First-principles data

* CaCo2O4 (space group Fd-3m): DFT (r2SCAN) theoretical bandgap energy 1.74 eV
* orthorhombic Mg7PbSe6Te2 (space group No. 38), +1.2% uniaxial strain along [001]: PBE+D3(BJ) theoretical bandgap energy 1.96 eV
* full-Heusler MnNi2Al: DFT (PBEsol) theoretical bandgap energy 0.00 eV
* Pb5S3Te2 (space group R-3m): DFT (PBE) theoretical bandgap energy 0.42 eV
* TaNbO4 (space group Cmmm), at 8 GPa: DFT (LDA) theoretical bandgap energy 0.00 eV
* NbMo3 (space group Cmmm), +2% uniaxial strain along [010]: SCAN theoretical bandgap energy 0.00 eV
* trigonal GaAl2As3 (space group No. 156), on the lattice of GaAl2P3: hybrid DFT (HSE06) theoretical bandgap energy 1.91 eV
* tetragonal SrZrO3, +2.4% biaxial strain in the (001) plane: DFT (PBE) theoretical bandgap energy 3.60 eV
* orthorhombic In2AlN3 (space group No. 44), -3.6% uniaxial strain along [001], other dimensions held: HSE06@PBE theoretical bandgap energy 1.78 eV
* LaScO3 (space group P3m1): GW (G₀W₀@PBE) theoretical bandgap energy 5.35 eV; vs observed: LaScO3 (Pnma): band gap = 6.0 eV (onset of optical conductivity)
* tetragonal BaAu3Ga4 (space group No. 123): DFT (LDA) theoretical bandgap energy 0.00 eV
* trigonal Sn3S2Se (space group No. 164), on the lattice of Pb3S2Se: hybrid DFT (HSE06) (remark: doubtful: the step to a band edge, which was taken from another method's bands, may not hold here) theoretical bandgap energy 0.00 eV
* monoclinic CaCd2ZnO4 (space group No. 6): PBEsol+D3(BJ) theoretical bandgap energy 0.62 eV
* monoclinic Ge6SSe2Te3 (space group No. 5), -1% biaxial strain in the (001) plane: optB88-vdW (remark: doubtful: the gap is so narrow that the bands may be crossed or inverted) theoretical bandgap energy 0.08 eV
* trigonal HfSnS2Se2 (space group No. 156), -3% biaxial strain in the (0001) plane: r2SCAN+rVV10 theoretical bandgap energy 0.61 eV
* orthorhombic Zr2SnGeO8 (space group No. 35): rSCAN theoretical bandgap energy 3.13 eV
* trigonal Cu2InAlO4 (space group No. 164): AM05 theoretical bandgap energy 0.72 eV
* tetragonal GaInN2 (space group No. 129): DFT (PBE) (remark: doubtful) theoretical bandgap energy 0.41 eV; vs observed: In0.5Ga0.5N (alloy, wurtzite, P63mc): band gap = 1.75 eV (film, 295 K, optical absorption)
* B1 MgO, +2.4% biaxial strain in the (111) plane, other dimensions held: HSE06@PBE theoretical bandgap energy 5.66 eV; vs observed: unstrained MgO (Fm-3m): band gap = 8.0 eV (probably optical gap)
* orthorhombic InI (space group No. 63), +1.6% uniaxial strain along [010]: DFT (r2SCAN) theoretical bandgap energy 1.56 eV
* perovskite-type RbNbO3 (space group No. 38): hybrid DFT (HSE06) theoretical bandgap energy 3.50 eV
* rhombohedral RhPt (space group No. 166), -0.8% biaxial strain in the (0001) plane: DFT (PBEsol) theoretical bandgap energy 0.00 eV
* tetragonal BaCaHf2O6 (space group No. 123): DFT (PBE) theoretical bandgap energy 3.73 eV
* MoZrSe2Te2, isolated sheet: DFT (LDA) theoretical bandgap energy 0.00 eV